First-principles data

BiNaSTe (R3m) | optPBE-vdW | lowest zone-centre optic mode frequency (negative when imaginary): 69.28 cm-1
Cu2SrO2 (I4_1/amd), ε_biax = +2% in the (001) plane | DFT (r2SCAN) | electron effective mass: 0.63 m_e
MnHf2Se3S3 (Cm) | DFT (PBEsol) | highest spin moment of any atom: 2.982 μ_B
Y2Ba2O5 (C2/m) | SCAN | calculated Eg^dir: 3.484 eV
InGaZnO4 (indium gallium zinc oxide) (R3m), ε_biax = +3% in the (11-20) plane | DFT (r2SCAN) | strain energy: 16.62 meV per atom | mean in-plane stress σ∥ (positive = tensile): 7.793 GPa
ordered Ta0.5Nb0.5Al3 (Cmmm) | DFT (LDA) | density of states within about 0.4 eV of the Fermi energy: 0.174 states/eV per atom
C3H3BrO2 (Cmc2_1), under 4 GPa | OFR2 | hole eff. mass (directional harmonic avg.): 3.048 m_e | median optical transition energy: 8.128 eV
Zr3NO (R-3) | MS0 | volume: 14.4 Å³/atom
Si3C2Ge (Cm), -0.75% biaxial strain in the (001) plane | DFT (LDA) | density of states within about 0.4 eV of the Fermi energy: 0.137 states/eV per atom | strain energy: 1.329 meV per atom | mean in-plane stress σ∥ (positive = tensile): -2.217 GPa
Au2V (Cmcm) | hybrid DFT (HSE06) (remark: doubtful: the cells may differ in a second way, such as a distortion that only some of them made, so their differences needn't come from the stated change) | density of states within about 0.4 eV of the Fermi energy: 0.317 states/eV per atom
C16H4Cl4N4 (P-1), ε_biax = -0.5% in the (010) plane | r2SCAN+D3(BJ)-ATM | volume: 12.6 Å³/atom; vs expt.: unstrained C16H4Cl4N4 (P-1): volume = 12.89 Å³/atom (296 K, diffraction)
Pt3VSe6Te2 (P3m1), -1% [11-20] uniaxial strain | r2SCAN+D3(BJ) (remark: doubtful: the cells may differ in a second way, such as a distortion that only some of them made, so their differences needn't come from the stated change) | density of states within about 0.4 eV of the Fermi energy: 0.338 states/eV per atom
CuAgBrI (P3m1) | RPA@r2SCAN | formation energy from the elements: -0.47 eV/atom
Al2SSe2 (I4_1md), under 2 GPa | hybrid DFT (HSE06) | electron effective mass: 0.38 m_e
RhNb (P2/m) | BEEF-vdW | calculated energy gap: 0.00 eV; vs expt.: RhNb (phase not stated): band gap = 0 eV (a metal, no gap)
ordered Mg0.6Hg0.4Se (I-4m2), +1.5% (001) biaxial strain, out-of-plane dimension fixed | DFT (r2SCAN) | hole eff. mass (directional harmonic avg.): 0.397 m_e | strain energy: 3.948 meV per atom | mean in-plane stress σ∥ (positive = tensile): 1.519 GPa
VTiGe (I4/mmm) | WC (remark: doubtful: it includes the strain energy of another functional's geometry) | formation energy from the elements: -0.61 eV/atom
Y2SeO6 (I-42m), ε_biax = -1% in the (110) plane | DFT (r2SCAN) | strain energy: 2.511 meV per atom | mean in-plane stress σ∥ (positive = tensile): -2.717 GPa
Sn3GaPd2Ca2 (Cm), under 0.5 GPa | DFT (r2SCAN) | density of states within about 0.2 eV of the Fermi energy: 0.341 states/eV per atom
GaY (Cmcm), uniaxial [100] strain of +2%, laterally clamped | hybrid DFT (HSE06) | density of states within about 0.2 eV of the Fermi energy: 0.617 states/eV per atom | Fermi-surface average of vF: 3.316 10⁵ m/s | strain energy: 3.477 meV per atom | uniaxial normal stress (compression negative): 2.278 GPa
ZnPb2O3 (P-3m1) | hybrid DFT (HSE06) | electron effective mass: 0.28 m_e
Al3Ga4SbAs6 (R3m) | DFT (r2SCAN) | calculated energy gap: 0.24 eV
Pb3CaGe2O8 (C2), -0.5% [010] uniaxial strain | N12 | calculated Eg^dir: 3.147 eV
InRu4Zr5 (P4/mmm), +1.2% [100] uniaxial strain | hybrid DFT (HSE06) | calculated energy gap: 0.00 eV
NiSrSO6 (P312) | hybrid DFT (HSE06) | calculated energy gap: 3.07 eV
ordered LaIr2Ge0.5Sn1.5 (P-4m2) | PET-MAD-S 1.6 (machine-learned potential) (remark: without LO-TO splitting) | highest-frequency Γ mode without LO–TO splitting: 225 cm-1
RuY (Pm-3m) | DFT (r2SCAN) | formation energy from the elements: -0.31 eV/atom
PtIrNi6 (P4/mmm) | PBEsol+SOC | density of states within about 0.2 eV of the Fermi energy: 1.681 states/eV per atom | highest spin moment of any atom: 0.448 μ_B | magnitude of the largest atomic orbital magnetic moment: 0.043 μ_B
Fe7Ni (Pmmm), -2.25% biaxial strain in the (001) plane, other dimensions held | hybrid DFT (HSE06) | density of states within about 0.2 eV of the Fermi energy: 0.370 states/eV per atom | spin polarization near EF: -44.44 % | highest spin moment of any atom: 3.197 μ_B | strain energy: 12.61 meV per atom | mean in-plane stress σ∥ (positive = tensile): -7.012 GPa
Bi2RuNiO6 (P4/mmm) | DFT (r2SCAN) | formation energy from the elements: -0.98 eV/atom
Fe2TiSi3 (Cmmm) | hybrid DFT (HSE06) (remark: doubtful: it includes the strain energy of another functional's geometry) | formation energy from the elements: 0.12 eV/atom
Sr3MoO6 (P21/c) | hybrid DFT (HSE06) | calculated Eg^dir: 3.885 eV